Compound & Space group & System & experiment & Theory & Calculated energy band gap [eV] \\
\hline
orthorhombic Ba$_3$GeO & Imma & - & Ba3GeO (Pnma): optical gap = 0.58 eV (at an unstated temperature, by diffuse reflectance, on a polycrystal) & PBEsol & 0.0 \\
ZnTe & F-43m & +1.5% biaxial strain in the (111) plane & unstrained ZnTe (cubic, F-43m): band gap = 2.26 eV (300 K) & LDA & 1.1 \\
orthorhombic Sn$_2$Si$_3$ & Imm2 & on the lattice of Ge2Si3 & - & HSE06 & 0.0 \\
rhombohedral Zn$_4$HgTe$_5$ & R3m & - & - & DD-r2SCANH & 1.4 \\
tetragonal Be$_2$BaAs$_2$ & I4/mmm & - & - & HSE12 & 0.9 \\
tetragonal Zn$_3$Sn$_2$Te$_5$ & I-4m2 & - & - & HSE06 & 0.6 \\
IrCuSn4 & P4/mmm & - & - & HSEsol+SOC & 0.0 \\
PbHg2ZnS4 & R3m & on the lattice of CdHg2ZnS4 & - & HSE06 & 1.6 \\
AlMo$_2$TiC$_2$ MAX phase & - & - & - & HISS & 0.0 \\
rhombohedral MgPd$_3$ & R-3m & - & - & r2SCAN+SOC & 0.0 \\
rhombohedral Al$_3$Ga$_2$P$_2$Sb$_3$ & R3m & at 6 GPa & - & SOGGA & 0.2 \\
InAlPSb & Pmm2 & at 2 GPa & - & HSE06 & 1.0 \\